Simulation summary

PBEsol run on CoCu (#194), (0001)-plane biaxial strain: +0.5% finished: mean atomic volume = 11.0 A^3/atom
r²SCAN run on Al4Ga3InN8 (#8), +1.5% strain along [001], no Poisson relaxation finished: mean nearest-neighbor separation = 1.921 angstrom, shortest N nearest-neighbour distance = 1.838 angstrom, maximum first-shell N–neighbour separation r_max = 2.138 angstrom
PBE run on orthorhombic cesium lead tribromide, uniaxially strained by +1% along [100] (remark: doubtful: the result may have an error that comes from the set-up or the analysis) finished: electron effective mass m* = 0.68 mₑ
PET-OMAD-S (machine-learned potential) run on B3V3N8 (P-6) finished: lowest optical-branch frequency at the BZ center (negative for an imaginary mode) = 133.0 1/cm
MACE-MPA-0 (machine-learned potential) run on cubic SrZrO3 (Pm-3m), +2% biaxial strain in the (111) plane finished: strain energy per atom = 9.633 meV/atom, average in-plane normal stress (+ tensile, − compressive) = 5.150 GPa
PBEsol run on Sn3SrNb2O9 (P-3m1) finished: directionally averaged hole effective mass (harmonic mean) = 0.649 mₑ
PET-MAD-S 1.6 (machine-learned potential) run on Si2TiV (#65) (remark: without LO-TO splitting) finished: ω_max(Γ) = 378 1/cm
SevenNet-l3i5 (machine-learned potential) run on Al3As2P (#156) finished: lowest optical-branch frequency at the BZ center (negative for an imaginary mode) = 68.52 1/cm
PBEsol run on Y3AlO6 (R3) finished: calculated electronic band gap = 4.59 eV
PBE run on zinc-blende Si0.5Ge0.5 finished: isotropic shear modulus μ (Hill approximation) = 55.32 GPa, polycrystalline Young's modulus (Hill) = 133.1 GPa, ΔE relative to P63mc = -10.23 meV/atom
LDA run on β-tin silicon (#141) finished: mean atomic volume = 14.8 A^3/atom; vs lab value: Si (Fd-3m): volume 20.02 Å³/atom (diffraction)
revPBE run on AsPbZn2 (#6) finished: calculated electronic band gap = 0.00 eV
TPSS run on ordered Ta0.5Nb0.5Ru3 (#123) (remark: doubtful: it includes the strain energy of another functional's geometry) finished: E_f = -0.14 eV/atom
PBE run on CVW (#31), uniaxially strained by -0.8% along [100] finished: electronic DOS in a window of about ±0.2 eV centered on the Fermi energy = 0.538 states/eV per atom, strain energy per atom = 0.972 meV/atom, applied uniaxial stress (σ > 0 for tension) = -3.095 GPa
r2SCAN+rVV10 run on GdYbAl2O6 (P-3m1), at 2.5 GPa (remark: 4f moments left out) finished: magnetization M = 0.70 μB/atom
PBE+U run on ErF8Mn2 (#121) finished: length of lattice vector a = 5.036 angstrom, cell length c = 11.07 angstrom
PET-MAD-S 1.6 (machine-learned potential) run on CN3VW3 (#156) finished: isotropic shear modulus μ (Hill approximation) = 163.1 GPa, polycrystalline Young's modulus (Hill) = 417.0 GPa, elastic constant C11 = 525.5 GPa, elastic constant C12 = 180.6 GPa, elastic constant C13 = 188.3 GPa, elastic constant C33 = 681.4 GPa
PBE+D4 run on SrZnNF (P4/nmm) finished: electron effective mass m* = 0.28 mₑ
HSE06 run on NaLiAu2Se2 (P4mm) finished: calculated direct gap Eg,dir = 0.200 eV
LDA run on O4TiV (#119), external pressure of 8 GPa finished: calculated electronic band gap = 0.00 eV
SCAN run on H2Mg2O5Si (#44), +2% (001) biaxial strain, out-of-plane dimension fixed finished: electron effective mass m* = 0.47 mₑ
rev-vdW-DF2 run on PbSi3C2Ge2 (P3m1), at 4 GPa finished: mean atomic volume = 15.9 A^3/atom
PBEsol run on ordered NiSi0.25Ge0.75 (#6), uniaxially strained by -1% along [001] finished: maximum first-shell Si–neighbour separation r_max = 2.421 angstrom, average lateral strain = 0.325 %
PBEsol run on AgRu (Ama2) finished: electronic DOS in a window of about ±0.4 eV centered on the Fermi energy = 1.111 states/eV per atom, energy relative to the ordered P-6m2 structure = 2.596 meV/atom
PBE+D3(BJ) run on PtS4Ti (#10), external pressure of 1.5 GPa finished: length of lattice vector a = 5.297 angstrom, lattice parameter b = 3.470 angstrom, cell length c = 5.740 angstrom, crystallographic density Dx = 5.846 g/cm³, mean nearest-neighbor separation = 2.404 angstrom, shortest Ti nearest-neighbour distance = 2.404 angstrom
rev-vdW-DF2 run on Al4C4Ta (#164) (remark: doubtful: it includes the strain energy of another functional's geometry) finished: E_f = -0.26 eV/atom
HSE06@PBE run on WMo3O12 (Pm), +2.4% uniaxial strain along [100] finished: calculated direct gap Eg,dir = 4.330 eV
PET-OMat-S+D3(BJ) (machine-learned potential) run on BiGaSeTe2 (#160) (remark: doubtful: the cell is unstable against strain in DFT) finished: elastic constant C11 = 2.56 GPa, elastic constant C12 = 90.77 GPa, elastic constant C13 = 25.26 GPa, elastic constant C33 = 41.60 GPa, elastic constant C44 = -46.39 GPa
GLLB-SC run on Ge2PbS5Si (#8) finished: electron effective mass m* = 0.53 mₑ
rVV10 run on GeS4Sb2 (#160) finished: calculated direct gap Eg,dir = 0.233 eV
PBE run on GaMn6ScSn5 (#187) finished: max. atomic spin moment ms = 2.420 μB
SevenNet-0 (machine-learned potential) run on AlCu2GaO4 (#164) finished: E_f = -1.73 eV/atom